DFT results

Task: estimate the HSE result for bismuthinite (bismuth sulfide) (biaxially strained by -1.2% in the (001) plane).
Answer: theoretical band-gap energy 2.0 eV
Experiment gives unstrained Bi2S3 (orthorhombic, Pnma) a band gap of 1.3 eV.

Task: estimate the PBE0 result for Al₇P₆As [Cm].
Answer: theoretical band-gap energy 2.9 eV